crystal, space group, case, method, remark, result, measured
Ga3AlNAs3, Pmm2, on the lattice of Ga3AlNP3, evGW@r2SCAN, -, calculated direct band gap 1.128 eV, -
ZrPtSe₃Te, P3m1, -, r2SCAN+rVV10, -, mean atomic volume 25.0 Å3/atom, -
SrPbSb₂O₄Cl₂, Amm2, -, MACE-MPA-0+D3(BJ) (machine-learned potential), -, lowest ω_opt(Γ) (< 0 if imaginary) 71.88 cm-1, -
SrCu3Ga, I4mm, -, LDA, doubtful: it includes the strain energy of another functional's geometry, formation energy -0.07 eV/atom, -
PdAg₈ intermetallic, I4/mmm, -, HSE06, -, DOS near EF (about ±0.2 eV) 0.219 states/eV per atom, -
CsAlF4, P4/mmm, -, LDA, -, lowest ω_opt(Γ) (< 0 if imaginary) 89.49 cm-1, -
BaSiP₂O₈, C2/m, under 6 GPa, MACE-MPA-0 (machine-learned potential), -, mean atomic volume 12.1 Å3/atom, -
ruthenium diselenide, C2/m, shear strain of +2.4% between the [001] and [010] directions, r2SCAN+D3(BJ), -, strain-induced change in total energy 2.591 meV/atom; shear stress σs 1.708 GPa, -
Al3PSb2, I-4m2, at 1.5 GPa, GGA-PBEsol, -, lowest ω_opt(Γ) (< 0 if imaginary) 54.75 cm-1; orientation-averaged phonon thermal conductivity at room temperature 21.35 W/mK; κL perpendicular to c at room temperature 23.95 W/mK; average lattice thermal conductivity of the isotopically pure crystal at room temperature 21.59 W/mK, -
B4As3P, Cm, -, r²SCAN, -, mean bond length at the P site for 4-fold coordination 1.998 angstrom; mean bond length at the As site for 4-fold coordination 2.060 angstrom, -
Cu₂Ga₂SeTe₃, C2, -, MS-B86bl, -, calculated direct band gap 0.314 eV, -
Ba₂NF, R-3m, (0001) in-plane biaxial strain of +1.6%, BLYP, -, calculated energy gap 1.26 eV, -
yttrium scandium silver sulfide (YScAg₂S₄), Cmm2, -, r2SCAN+rVV10, -, "hole effective mass mh* harmonically averaged over directions 0.602 m₀; energy of mixing ΔE_mix (reference states: YAgS₂ and ScAgS₂, both in space group P-421m) 4.331 meV/atom", -
barium gallium germanide (BaGaGe), P-6m2, -, SCAN, -, DOS near EF (about ±0.2 eV) 0.444 states/eV per atom; mean Fermi velocity ⟨vF⟩ 5.894 10⁵ m/s, -
barium cadmium copper oxide (BaCdCu₂O₄), Cmmm, -, GGA-PBEsol, -, bulk modulus B 77 GPa, -
V₂MoAu intermetallic, P4/mmm, -, r²SCAN, -, calculated energy gap 0.00 eV, -
NaRbBi2S4, C2, -, GGA-PBEsol, -, mean atomic volume 28.0 Å3/atom, -
AgNiP, P4/nmm, on the lattice of MgNiP, SCAN, -, DOS near EF (about ±0.2 eV) 0.662 states/eV per atom, -
Y₂BiSbSe₆, Pm, -, r²SCAN, -, mean atomic volume 27.2 Å3/atom, -
Pt6CuSb, Fm-3m, -, GGA-PBEsol, -, mean atomic volume 15.3 Å3/atom, -
Cu2O, Pn-3m, at 4 GPa, vdW-DF-cx, -, calculated energy gap 0.57 eV, "Cu2O (cuprite, Pn-3m) at ambient pressure: band gap = 2.0 eV"
CoAgSn₂ intermetallic, P-3m1, -, r²SCAN, -, "product of resistivity and electron mean free path in the ab plane 7.784 10⁻¹⁶ Ω m²; bulk resistivity × MFP, c direction 32.77 10⁻¹⁶ Ω m²", -
Ni₄AuCuSn₂ intermetallic, Amm2, -, HSE06, -, formation energy -0.12 eV/atom, -
Nb₃V₂Cr intermetallic, Cmmm, "+3.6% (001) biaxial strain, out-of-plane dimension fixed", LAK, -, DOS near EF (about ±0.2 eV) 1.425 states/eV per atom, -
tin dioxide, P2₁/c, -, HSE06, -, mean atomic volume 12.0 Å3/atom, SnO2 (P42/mnm): volume = 11.97 Å³/atom (diffraction)
Rh₃PtGa₂ intermetallic, P-3m1, -, r²SCAN, without LO-TO splitting, maximum zone-center phonon frequency (no LO-TO splitting) 225 cm-1, -
TaMo5, Cmmm, +1% biaxial strain in the (001) plane, AM05, -, DOS near EF (about ±0.2 eV) 0.511 states/eV per atom, -
Al₂BAs₃, I-4m2, -, PET-OMAD-S (machine-learned potential), -, bulk modulus B 82 GPa, -
Heusler TaCo₂Al, -, (001) in-plane biaxial strain of -1.5%, TASK, -, net magnetization 0.50 μB/atom, unstrained TaCo2Al (Fm-3m): saturation moment per atom = 0.375 μB
Ge₃Si₅, R3m, uniaxial strain ∥ [0001]: +1.6%, optPBE-vdW, -, calculated energy gap 0.52 eV, -
indium aluminum arsenide (InAl₂As₃), Pmn2₁, -, LDA, -, hole effective mass mh* harmonically averaged over directions 0.332 m₀, -
ThCr2Si2-type LaCo₂P₂, -, under 2 GPa, GGA-PBEsol, -, DOS near EF (about ±0.2 eV) 0.762 states/eV per atom; spin polarization near the Fermi level 33.18 %; maximum local spin moment 0.289 Bohr magnetons, "LaCo2P2 (tetragonal ThCr2Si2-type, I4/mmm) at ambient pressure: ordered moment = 0.44 μB (for Co, neutron powder diffraction)"